Computed values

hexagonal ordered W0.25Mo0.75S2 in P63/mmc, hexagonal was studied in TPSS (remark: doubtful: it includes the strain energy of another functional's geometry), where its energy difference ΔE with respect to the Pmm2 ordered configuration equals -0.664 meV/atom. A two-dimensional structure of MoS2 was studied in DFT (PBE) (remark: without LO-TO splitting), where its highest optical phonon frequency at Γ equals 457 cm^-1. In experiments on TiO2 (Pbca), the volume is 10.72 Å³/atom (diffraction). brookite TiO2 in Pbca, orthorhombic was studied in GFN1-xTB (tight binding), where its V/N equals 9.6 Å^3/atom. Within GFN1-xTB (tight binding), orthorhombic ordered Sn0.1Ge0.9 in Imm2, orthorhombic is found to have a lowest zone-center optical phonon frequency (negative if imaginary) of 44.60 cm^-1. Heusler Fe2VSi was studied in SCAN, where its net magnetic moment μ equals 0.23 Bohr magnetons per atom. CsCl-type SiRu in Pm-3m, cubic ((001)-plane biaxial strain: +0.8%) was studied in AM05 (remark: without LO-TO splitting), where its highest optical phonon frequency at Γ equals 240 cm^-1. Measurements on unstrained MgSiO3 (P21/c) find a volume of 10.39 Å³/atom (diffraction). Within PET-OMat-S (machine-learned potential), low clinoenstatite MgSiO3 (+3.6% uniaxial strain parallel to [100]) is found to have a V/N of 10.9 Å^3/atom. hexagonal Nb2TiCN2 in P-6m2, hexagonal was studied in PET-OMat-S (machine-learned potential), where its lowest zone-center optical phonon frequency (negative if imaginary) equals 144.9 cm^-1. orthorhombic PtPdS2 in Pmm2, orthorhombic was studied in MACE-MPA-0 (machine-learned potential), where its VRH shear modulus G equals 25.64 GPa, its Young's modulus (Voigt–Reuss–Hill average) equals 71.27 GPa, its isotropic Poisson ratio (VRH) equals 0.390, its isotropic aggregate VP equals 4.236 km/s, its polycrystalline shear wave velocity equals 1.801 km/s and its ΘD (elastic) equals 226.4 K. Within MACE-MPA-0 (machine-learned potential), orthorhombic VNbTi2O8 in Cmm2, orthorhombic (+3.6% uniaxial strain parallel to [010]) is found to have an E_strain of 10.08 meV/atom and an axial stress under uniaxial loading (tensile positive) of 7.663 GPa. Experimentally, unstrained MnSi (P213) has a saturation moment per atom of 0.2 μB (below Curie temperature). Within DFT (PBE), B20 MnSi in P213 (+0.5% biaxial strain in the (001) plane) is found to have a net magnetic moment μ of 0.48 Bohr magnetons per atom. hexagonal La2MgP2Te in P-6m2, hexagonal was studied in DFT (PBE), where its ΔEf equals -1.07 eV atom⁻¹. trigonal InScGaN3 in P3m1, trigonal was studied in DFT (PBE), where its B0 equals 185 GPa. Within PBE+D3, orthorhombic AgAuCu2 in Pmm2, orthorhombic ((001)-plane biaxial strain: +0.5%) (remark: doubtful) is found to have a D(E) averaged from about 0.2 eV below to about 0.2 eV above EF of 0.288 states/eV per atom. Within DFT (PBE), GaAlO3 in P21 (+1.5% uniaxial strain along [100], other dimensions held) is found to have an E_strain of 1.013 meV/atom and an axial stress under uniaxial loading (tensile positive) of 1.492 GPa. Within DFT (PBEsol), Fe2PBr in R-3m (at 6 GPa) is found to have an a-axis lattice constant of 3.370 angstrom, a c of 16.80 angstrom, a density of 6.708 g/cm3, a mean NN distance of 2.290 angstrom, a minimum first-shell coordination distance d_min of Br of 2.708 angstrom and a longest Br–neighbour distance in the first coordination sphere of 2.708 angstrom. Within PBE+D3, GaAlSb2 in R3m (+1% biaxial strain in the (0001) plane) (remark: doubtful: the gap is so narrow that the bands may be crossed or inverted) is found to have a computed band gap of 0.08 eV. Experimentally, unstrained CdSe (wurtzite, P63mc) has a density of 5.63 g/cm³. Within DFT (PBE), B1 CdSe (+1.2% uniaxial strain parallel to [111]) is found to have an a-axis lattice constant of 5.751 angstrom, a density of 6.683 g/cm3, a mean NN distance of 2.876 angstrom, a minimum first-shell coordination distance d_min of Se of 2.876 angstrom, a longest Se–neighbour distance in the first coordination sphere of 2.876 angstrom and a strain averaged over the two transverse directions of -0.382 %. Within DFT (PBEsol), orthorhombic Cu2CsCl3 in Cmcm, orthorhombic is found to have a conduction-band effective mass of 0.40 mₑ. Zn2SeTe in P3m1 was studied in vdW-DF-C09, where its conduction-band effective mass equals 0.10 mₑ. Au4In3Sn in Pmm2 (+3% biaxial strain in the (010) plane) was studied in revTPSS (remark: doubtful: the k-mesh, or the interpolation on it, may be too coarse), where its D(E) averaged from about 0.2 eV below to about 0.2 eV above EF equals 0.326 states/eV per atom. Within PBE0@PBE, a sheet of WTe2 is found to have a valence band maximum below the vacuum level of 5.24 eV. BiNiPbO5 in C2/m was studied in r2SCAN meta-GGA, where its highest spin moment of any atom equals 1.680 μB. Within EAM (force field), trigonal Ni3PdCo2 in P3m1, trigonal is found to have a V/N of 11.8 Å^3/atom.